DFT results

Within r²SCAN+D4, Cd2HgTe3 [P3m1] is found to have a computed largest E<sub>g</sub> near the Fermi energy of 0.391 eV and a computed highest occupied to lowest unoccupied eigenvalue gap of 0.391 eV.
Ag substituting for Se in trigonal Se [P3121] (5.56% Ag) was studied in HSE06+D3(BJ), where its computed largest E<sub>g</sub> near the Fermi energy equals 0.628 eV. In the lab, undoped Se (grey (trigonal), P3121) shows a band gap of 1.8 eV.
Within PBEsol, Hg substituting for Al in LiAlSi2O6 [C222] (1 in 4) is found to have a computed largest E<sub>g</sub> near the Fermi energy of 3.533 eV and a computed highest occupied to lowest unoccupied eigenvalue gap of 0.219 eV.
A Zn atom occupying an In lattice site (Zn<sub>In</sub>) (site 2 of 3) in ScIn<sub>3</sub>Ga<sub>4</sub>N<sub>8</sub> [Pm, no. 6] (1/6 substitution) was studied in WC, where its computed largest E<sub>g</sub> near the Fermi energy equals 0.852 eV and its computed highest occupied to lowest unoccupied eigenvalue gap equals 0.000 eV.
Within SCAN+rVV10, ordered Ge<sub>0.5</sub>Si<sub>0.5</sub>O<sub>2</sub> [P222<sub>1</sub>, no. 17] is found to have a computed largest E<sub>g</sub> near the Fermi energy of 5.113 eV and a computed highest occupied to lowest unoccupied eigenvalue gap of 5.113 eV.
A P atom occupying an In lattice site (P<sub>In</sub>) in monoclinic In<sub>2</sub>Ge<sub>2</sub>O<sub>7</sub> (1/6 substitution) was studied in r²SCAN, where its computed largest E<sub>g</sub> near the Fermi energy equals 1.890 eV and its computed highest occupied to lowest unoccupied eigenvalue gap equals 1.890 eV. Experimentally, undoped In2Ge2O7 (C2/m) has a band gap of 4.43 eV.
Within HSE06+D3(BJ), I substituting for Te in Sb2Se2Te [R-3m] (1 in 7) is found to have a computed largest E<sub>g</sub> near the Fermi energy of 0.719 eV and a computed highest occupied to lowest unoccupied eigenvalue gap of 0.000 eV.
Within HSE06, P substituting for O (site 5 of 8) in BaHf2O5 [C2/m] (1 in 30) (remark: doubtful) is found to have a computed largest E<sub>g</sub> near the Fermi energy of 1.807 eV.
Within HISS, RuAl2 [I4/mmm] is found to have a computed largest E<sub>g</sub> near the Fermi energy of 0.754 eV and a computed highest occupied to lowest unoccupied eigenvalue gap of 0.754 eV. Experimentally, RuAl2 (Fddd) has a band gap of 0.3 eV (polycrystal, 95% dense, Arrhenius fit of resistivity above 500 K).
A Zn atom occupying a Ga lattice site (Zn<sub>Ga</sub>) in ScAg<sub>2</sub>GaS<sub>4</sub> [I-4, no. 82] (1/5 substitution) was studied in HSE06, where its computed largest E<sub>g</sub> near the Fermi energy equals 2.961 eV and its computed highest occupied to lowest unoccupied eigenvalue gap equals 0.000 eV.
Within PBE0, neutral antisite Se on the S sublattice (Se<sub>S</sub>) (site 2 of 3) in ordered MoS<sub>1.5</sub>Se<sub>0.5</sub> [Pmc2<sub>1</sub>, no. 26] (supercell of 24 atoms) is found to have a computed largest E<sub>g</sub> near the Fermi energy of 2.104 eV and a computed highest occupied to lowest unoccupied eigenvalue gap of 2.104 eV. In experiments on MoS1.5Se0.5 (alloy, P63/mmc), the optical gap is 1.79 eV (1 layer, photoluminescence).
ordered Ga<sub>0.75</sub>Al<sub>0.25</sub>P [I-42m, no. 121] was studied in PBEsol+D3, where its computed largest E<sub>g</sub> near the Fermi energy equals 1.494 eV and its computed highest occupied to lowest unoccupied eigenvalue gap equals 1.494 eV.
A N atom occupying an O lattice site (N<sub>O</sub>) in La<sub>3</sub>SeO<sub>3</sub> [R-3, no. 148] (N doping level: 16.7%) was studied in HSE06, where its computed largest E<sub>g</sub> near the Fermi energy equals 1.423 eV, its computed highest occupied to lowest unoccupied eigenvalue gap equals 0.811 eV, its total spin moment m<sub>s</sub> of the cell equals 1 μB and its maximum spin magnetic moment on a single atom equals 0.021 μB.
Within LDA, a neutral Br interstitial (Br<sub>i</sub>) in KAs<sub>4</sub>O<sub>6</sub>Br [P6/mmm, no. 191] (supercell of 36 atoms) is found to have a computed largest E<sub>g</sub> near the Fermi energy of 2.282 eV and a computed highest occupied to lowest unoccupied eigenvalue gap of 0.335 eV.
Within HSE06, a Cr atom occupying a Si lattice site (Cr<sub>Si</sub>) in chalcopyrite MgSiAs<sub>2</sub> (1/16 substitution) is found to have a computed largest E<sub>g</sub> near the Fermi energy of 1.185 eV, a computed highest occupied to lowest unoccupied eigenvalue gap of 1.185 eV, a total spin moment m<sub>s</sub> of the cell of 2 μB and a maximum spin magnetic moment on a single atom of 2.953 μB. Experimentally, undoped MgSiAs2 (I-42d) has an optical gap of 1.83 eV (at an unstated temperature).
Within r²SCANh, a neutral In vacancy (V<sub>In</sub>) in Sc<sub>2</sub>In<sub>2</sub>AlN<sub>5</sub> [R-3m, no. 166] (supercell of 40 atoms) (remark: doubtful: the moment doesn't fit the electron count, so bands are partly filled on this k-mesh) is found to have a computed largest E<sub>g</sub> near the Fermi energy of 1.459 eV, a computed highest occupied to lowest unoccupied eigenvalue gap of 0.000 eV, a total spin moment m<sub>s</sub> of the cell of 2.248 μB and a maximum spin magnetic moment on a single atom of 0.416 μB.
LaAlO3 [Imma] was studied in HSE06, where its computed largest E<sub>g</sub> near the Fermi energy equals 5.218 eV and its computed highest occupied to lowest unoccupied eigenvalue gap equals 5.218 eV. Measurements on LaAlO3 (perovskite, R-3c) find a band gap of 5.6 eV.
Al<sub>7</sub>P<sub>3</sub>As<sub>4</sub> [P1, no. 1] was studied in revTPSS, where its computed largest E<sub>g</sub> near the Fermi energy equals 1.413 eV and its computed highest occupied to lowest unoccupied eigenvalue gap equals 1.413 eV.
Within HSE06, neutral antisite N on the C sublattice (N<sub>C</sub>) in KNiAu<sub>3</sub>C<sub>6</sub>N<sub>6</sub> [P312, no. 149] (supercell of 34 atoms) is found to have a computed largest E<sub>g</sub> near the Fermi energy of 1.587 eV, a computed highest occupied to lowest unoccupied eigenvalue gap of 1.197 eV, a total spin moment m<sub>s</sub> of the cell of 3 μB and a maximum spin magnetic moment on a single atom of 1.726 μB.
A N atom occupying an O lattice site (N<sub>O</sub>) in AuO [P2<sub>1</sub>/c, no. 14] (1/16 substitution) was studied in r²SCAN, where its computed largest E<sub>g</sub> near the Fermi energy equals 0.203 eV and its computed highest occupied to lowest unoccupied eigenvalue gap equals 0.203 eV.
A neutral Te vacancy (site 2 of 7) in Cd3Zn4Te7 [P1] (42-atom cell) was studied in PBEsol, where its computed largest E<sub>g</sub> near the Fermi energy equals 1.285 eV and its computed highest occupied to lowest unoccupied eigenvalue gap equals 1.285 eV.
Within DD-r²SCANH, a Sb atom occupying a Hf lattice site (Sb<sub>Hf</sub>) in ordered Hf<sub>0.5</sub>Zr<sub>0.5</sub>O<sub>2</sub> [I4<sub>1</sub>md, no. 109] (1/4 substitution) is found to have a computed largest E<sub>g</sub> near the Fermi energy of 2.733 eV, a computed highest occupied to lowest unoccupied eigenvalue gap of 1.709 eV, a total spin moment m<sub>s</sub> of the cell of 1 μB and a maximum spin magnetic moment on a single atom of 0.374 μB.
Y2Zr2O7 [C2/m] was studied in DD-RSH-CAM, where its computed largest E<sub>g</sub> near the Fermi energy equals 7.615 eV and its computed highest occupied to lowest unoccupied eigenvalue gap equals 7.615 eV.
A F atom occupying an O lattice site (F<sub>O</sub>) (site 2 of 4) in Ba<sub>2</sub>MnO<sub>3</sub> [C2/c, no. 15] (1/12 substitution) was studied in HSE06 (remark: not the ground state), where its computed largest E<sub>g</sub> near the Fermi energy equals 1.291 eV, its computed highest occupied to lowest unoccupied eigenvalue gap equals 1.291 eV, its total spin moment m<sub>s</sub> of the cell equals 19 μB and its maximum spin magnetic moment on a single atom equals 4.119 μB.
Within HSE06, a Ga atom occupying a Sn lattice site (Ga<sub>Sn</sub>) in MgSnN<sub>2</sub> [I-42d, no. 122] (1/8 substitution) is found to have a computed largest E<sub>g</sub> near the Fermi energy of 1.853 eV, a computed highest occupied to lowest unoccupied eigenvalue gap of 0.000 eV and a maximum spin magnetic moment on a single atom of 0.164 μB. In the lab, undoped MgSnN2 (alloy, Fm-3m) shows a band gap of 2.3 eV.
Within B3PW91, an Y atom occupying a Np lattice site (Y<sub>Np</sub>) in NpO<sub>2</sub> [Fm-3m, no. 225] (1/8 substitution) (remark: doubtful) is found to have a computed largest E<sub>g</sub> near the Fermi energy of 1.594 eV and a computed highest occupied to lowest unoccupied eigenvalue gap of 0.000 eV. Experimentally, NpO2 (Fm-3m) has a band gap of 2.85 eV (film, 295 K, optical absorption).
Within PBEsol, the neutral H interstitial (H<sub>i</sub>) in SrGeP<sub>2</sub>O<sub>8</sub> [C2/c, no. 15] (supercell of 48 atoms) is found to have a computed largest E<sub>g</sub> near the Fermi energy of 2.901 eV and a computed highest occupied to lowest unoccupied eigenvalue gap of 0.365 eV.
SrNiH<sub>6</sub> [R-3m, no. 166] was studied in RS-DDH, where its computed largest E<sub>g</sub> near the Fermi energy equals 3.575 eV and its computed highest occupied to lowest unoccupied eigenvalue gap equals 3.575 eV.
Cr substituting for Ag (site 1 of 2) in Ag3PS4 [Pmn21] (1 in 12) was studied in r²SCAN+rVV10, where its computed largest E<sub>g</sub> near the Fermi energy equals 0.627 eV and its computed highest occupied to lowest unoccupied eigenvalue gap equals 0.627 eV. In experiments on undoped Ag3PS4 (Pmn21), the band gap is 2.43 eV (powder, diffuse reflectance).
Within TASK, a Si atom occupying a Sn lattice site (Si<sub>Sn</sub>) in SnS<sub>2</sub> [I4<sub>1</sub>/amd, no. 141] (1/8 substitution) is found to have a computed largest E<sub>g</sub> near the Fermi energy of 1.791 eV and a computed highest occupied to lowest unoccupied eigenvalue gap of 1.791 eV. As measured, undoped SnS2 (hexagonal, P-3m1) has a band gap of 2.3 eV.
A Ta atom occupying a Ti lattice site (Ta<sub>Ti</sub>) (site 2 of 3) in Li<sub>2</sub>Ti<sub>6</sub>O<sub>13</sub> [C2/m, no. 12] (1/12 substitution) was studied in WC, where its computed largest E<sub>g</sub> near the Fermi energy equals 3.053 eV and its computed highest occupied to lowest unoccupied eigenvalue gap equals 0.000 eV. When undoped Li2Ti6O13 (C2/m) is measured, the band gap is 3.52 eV (powder).
Te substituting for Sb in Sr2ZnSb2 [Ibam] (1 in 12) was studied in HSE06, where its computed largest E<sub>g</sub> near the Fermi energy equals 0.425 eV and its computed highest occupied to lowest unoccupied eigenvalue gap equals 0.000 eV.